## ZnHf$_{2}$ (space group I4/mmm, tetragonal)
PBEsol + SOC results
electron–phonon mass-enhancement parameter λ: 0.46
relative contribution of the three lowest phonon branches to λ: 51 %
superconducting transition temperature: 0.55 K
T$_{c}$^aniso: 0.57 K
T$_{c}$^McMillan: 0.64 K
Allen–Dynes T$_{c}$: 0.65 K

## aurostibite (AuSb$_{2}$)
PBEsol + SOC results
electron–phonon mass-enhancement parameter λ: 0.45
relative contribution of the three lowest phonon branches to λ: 26 %
superconducting transition temperature: 0.30 K
T$_{c}$^aniso: 0.39 K
T$_{c}$^McMillan: 0.36 K
Allen–Dynes T$_{c}$: 0.36 K
lab value: superconducting temperature 0.58 K

## Mg$_{17}$CaBa (space group R3m, rhombohedral)
r2SCAN results
electron–phonon mass-enhancement parameter λ: 0.31
relative contribution of the three lowest phonon branches to λ: 11 %
superconducting transition temperature: 0.00 K
T$_{c}$^aniso: 0.00 K
phonon-enhanced Sommerfeld coefficient: 31 mJ/(K² mol of formula units)
spin-summed density of states at the Fermi energy: 0.52 per eV per atom

## W$_{4}$VSi$_{10}$ (space group I4/mmm, tetragonal)
r2SCAN results
electron–phonon mass-enhancement parameter λ: 0.17
relative contribution of the three lowest phonon branches to λ: 10 %
superconducting transition temperature: 0.00 K
T$_{c}$^aniso: 0.00 K
phonon-enhanced Sommerfeld coefficient: 6.8 mJ/(K² mol of formula units)
spin-summed density of states at the Fermi energy: 0.16 per eV per atom

## Zn15Ga (space group P-6m2)
r2SCAN results
electron–phonon mass-enhancement parameter λ: 0.65
relative contribution of the three lowest phonon branches to λ: 32 %
superconducting transition temperature: 1.8 K
T$_{c}$^aniso: 2.0 K
T$_{c}$^McMillan: 2.0 K
Allen–Dynes T$_{c}$: 2.1 K

## HgLi$_{3}$ (space group Fm$\bar{3}$m, cubic)
PBEsol + SOC results
electron–phonon mass-enhancement parameter λ: 0.73
relative contribution of the three lowest phonon branches to λ: 67 %
superconducting transition temperature: 2.0 K
T$_{c}$^aniso: 2.2 K
T$_{c}$^McMillan: 2.6 K
Allen–Dynes T$_{c}$: 2.7 K

## Au$_{2}$SrSi$_{2}$ (space group I4/mmm, tetragonal)
r2SCAN results
electron–phonon mass-enhancement parameter λ: 0.48
relative contribution of the three lowest phonon branches to λ: 33 %
superconducting transition temperature: 0.65 K
T$_{c}$^aniso: 0.80 K
T$_{c}$^McMillan: 0.84 K
Allen–Dynes T$_{c}$: 0.86 K

## ε-Fe2N-type W$_{2}$C
r2SCAN results
electron–phonon mass-enhancement parameter λ: 1.11
relative contribution of the three lowest phonon branches to λ: 30 %
superconducting transition temperature: 13 K
T$_{c}$^aniso: 13 K
T$_{c}$^McMillan: 14 K
Allen–Dynes T$_{c}$: 15 K
lab value: W2C (cubic): superconducting temperature 5.2 K